DFT results

1T-NbSe2 in P-3m1 by rVV10 (remark: without LO-TO splitting) -> highest optical phonon frequency at Γ 289 cm⁻¹
In2Ag3Ni in P-3m1, #164 by DFT (PBEsol) (remark: without LO-TO splitting) -> highest optical phonon frequency at Γ 165 cm⁻¹
ZnNiBaCl6 in P312, #149 by hybrid DFT (HSE06) (remark: without LO-TO splitting) -> highest optical phonon frequency at Γ 268 cm⁻¹
Zn4SeTe3 in P-4m2, #115 by DFT (PBEsol) (remark: without LO-TO splitting) -> highest optical phonon frequency at Γ 209 cm⁻¹
AlIn5P4Sb2 in P3m1, #156 by GAM (remark: without LO-TO splitting) -> highest optical phonon frequency at Γ 409 cm⁻¹
Sn2Hg2Sr in I4/mmm, #139 by DFT (r2SCAN) (remark: without LO-TO splitting) -> highest optical phonon frequency at Γ 139 cm⁻¹
Bi2Ca2Sr in P-3m1, #164 by PET-OMat-S+D3(BJ) (machine-learned potential) (remark: without LO-TO splitting) -> highest optical phonon frequency at Γ 177 cm⁻¹
A15 vanadium-gallium, (001) plane strained biaxially by -1.5% by hybrid DFT (HSE06) (remark: without LO-TO splitting) -> highest optical phonon frequency at Γ 278 cm⁻¹
Zr2Na4Se3S3 in Cm, #8 by DFT (r2SCAN) (remark: without LO-TO splitting) -> highest optical phonon frequency at Γ 414 cm⁻¹
Na2RbH2F in I4/mmm, #139 by DFT (r2SCAN) (remark: without LO-TO splitting) -> highest optical phonon frequency at Γ 969 cm⁻¹
TlAsS2 in R3m, #160 by hybrid DFT (HSE06) (remark: without LO-TO splitting) -> highest optical phonon frequency at Γ 285 cm⁻¹
barium disilicide in P4332, #212, (111) plane strained biaxially by +1% by SG4 (remark: without LO-TO splitting) -> highest optical phonon frequency at Γ 373 cm⁻¹ [observed: BaSi2 (orthorhombic, Pnma): highest zone-centre phonon = 486 cm⁻¹ (film, Raman microscopy)]
CdSr2O3 in P-3m1, #164 by DFT (r2SCAN) (remark: without LO-TO splitting) -> highest optical phonon frequency at Γ 450 cm⁻¹
Ga2AlZn3Y3La3 in Imm2, #44 by DFT (r2SCAN) (remark: without LO-TO splitting) -> highest optical phonon frequency at Γ 229 cm⁻¹
chalcopyrite silver indium telluride, 2 GPa by PET-MAD-S 1.6 (machine-learned potential) (remark: without LO-TO splitting) -> highest optical phonon frequency at Γ 172 cm⁻¹ [observed: AgInTe2 (I-42d) at ambient pressure: highest zone-centre phonon = 168 cm⁻¹ (far-infrared reflectivity)]
AlInHg2Cl4 in Cm, #8 by DFT (PBEsol) (remark: without LO-TO splitting) -> highest optical phonon frequency at Γ 489 cm⁻¹